Calculated properties

* BeO4W [I41/amd], temperature: 300, grain: 20: r2SCAN+U r2SCAN+U Boltzmann-transport lattice thermal conductivity κ_l along the highest-κ direction at 300 K 24.24 W/mK, r2SCAN+U BTE mean phonon thermal conductivity at 300 K neglecting phonon-isotope scattering 23.04 W/mK, 4-phonon to total scattering rate ratio τ_4ph⁻¹/τ_tot⁻¹ for heat-carrying modes (phonon BTE, r2SCAN+U, 300 K) 2.5 %, thermal-conductivity-weighted median phonon mean free path Λ_50 at 300 K (Boltzmann transport, r2SCAN with Hubbard U) 89.9 nm, lattice thermal conductivity along the a axis at 300 K from the Boltzmann transport equation with r2SCAN+U 24.24 W/mK, lattice thermal conductivity along the b axis at 300 K (BTE, r2SCAN+U) 24.24 W/mK
* tolovkite (IrSbS) [P213], (100) surface: r2SCAN+rVV10 valence band maximum below the vacuum level 5.2 eV
* InAlP2 [P-4m2], temperature: 300: Boltzmann equation in r2SCAN+rVV10 direction-averaged lattice thermal conductivity κ_L at 300 K from dispersion-corrected r2SCAN 37.6 W/mK, 300 K lattice thermal conductivity (LTC) in the lowest-κ direction from r2SCAN Boltzmann transport calculations 29.19 W/mK, ratio of κ_L in the most conductive direction to that in the least conductive at 300 K (Boltzmann transport, r²SCAN) 1.43, mean phonon Γ/ω at 300 K (r2SCAN BTE) 0.60 %, off-diagonal fraction κ_OD/κ_L at 300 K (BTE, r2SCAN) 0.00 %
* Li6Mg3CrGe2O12 [P1]: r2SCAN+U, with HSE06's ε∞ highest zone-centre vibrational frequency including the LO shift 845 cm⁻¹
* O34RhTa13 [P-1]: r2SCAN+rVV10 formation energy per atom -3.0 eV/atom
* AlFe2NiTe2 [P63/mmc]: r2SCAN modulus of rigidity 19 GPa, Young's modulus (Y) 48 GPa
* FFeO [Pnma]: r2SCAN+U cell volume per atom 11 A^3/atom
* Ba2O8Si2Ti [P4bm]: r2SCAN formation energy per atom -3.3 eV/atom
* AgCu2Sc3Se6 [C2/m]: strained cells' levels (r2SCAN, without spin-orbit coupling) CBM deformation potential E_def 1.1 eV
* In2NZr6 [Fm-3m]: r2SCAN, with independent particles optical constant k of the film at 365 nm 2.58, Re(ñ) of the film at 365 nm 2.02
* AlGa3O6 [R-3]: r2SCAN formation energy per atom -2.4 eV/atom
* Al2Ca3Si2Te2 [R-3m]: HSE06 theoretical E_g^dir 0.70 eV, theoretical density 3.48 g/cm^3, signed distance to the hull of all other phases (positive above) 35 meV/atom
* STeZn2 [Cm]: BSE on r2SCAN X-ray linear dichroism (XLD) at the sulfur K edge 0.12 Mb, Bethe-Salpeter exciton binding energy E_b of the first S 1s absorption peak -2.3 eV
* CdSb2 [I4122]: r2SCANh magnetic moment 0.0 μB/atom
* Ti4Ta4C5N3 [R-3m]: r2SCAN formation energy per atom -1.2 eV/atom
* LiMoO2 [P-1], temperature: 900, bands: hse06, carriers: holes, doping: 19: AMSET without the carriers' screening of phonons (r2SCAN's bands fitted to HSE06's, with spin-orbit coupling) Seebeck coefficient calculated with AMSET at 900 K and a hole concentration of 10¹⁹ cm⁻³ 640 uV/K, maximum p-type power factor at 900 K from AMSET 5.8 μW/(cm K²), maximum p-type power factor along the best axis at 900 K from AMSET 16.8 μW/(cm K²), p-type power factor anisotropy at 900 K (AMSET, best-axis peak over worst-axis value at the same doping) 85.8, peak p-type ZT at 900 K with an assumed lattice thermal conductivity 0.47
* orpiment (As2S3) [P21/c]: an optimally tuned hybrid with spin-orbit coupling theoretical band gap 2.9 eV; vs observed: band gap 2.5 eV (monoclinic)
* GeSiTe3 [R3m]: r2SCAN+rVV10 cell volume per atom 27 A^3/atom
* KNbWO6 [F-43m]: r2SCAN+U formation energy per atom -2.5 eV/atom
* AsPZn2 [Pca21]: r2SCAN cell volume per atom 18 A^3/atom
* NiPt2V [Pmmn]: r2SCAN incompressibility 263 GPa
* AuInLi [P63/mmc], spin-orbit: if heavy: Eliashberg theory (on r2SCAN's linear response, with PBEsol's spin-orbit correction) coherence length ξ of the defect-free superconductor from r2SCAN, with any correction for spin-orbit interaction 2487 nm, electron–phonon coupling constant times mean square phonon energy (r2SCAN, including any spin–orbit correction) 105 meV²
* CaIrO3 [Pnma]: r2SCAN maximum local magnetic moment 0.46 μ_B, volume magnetization μ_0M 0.20 T, absolute DOS spin polarization at E_F 82 %, energy of the lowest non-ferromagnetic order relative to the ferromagnetic state 15 meV per magnetic atom; vs observed: CaIrO3 (Cmcm): saturation moment per atom 0.008 μB (polycrystal, 5 K, SQUID magnetometry)
* defect chalcopyrite HgIn2Te4 [I-4]: r2SCAN+rVV10 cell volume per atom 35 A^3/atom; vs observed: volume 33.81 Å³/atom (diffraction)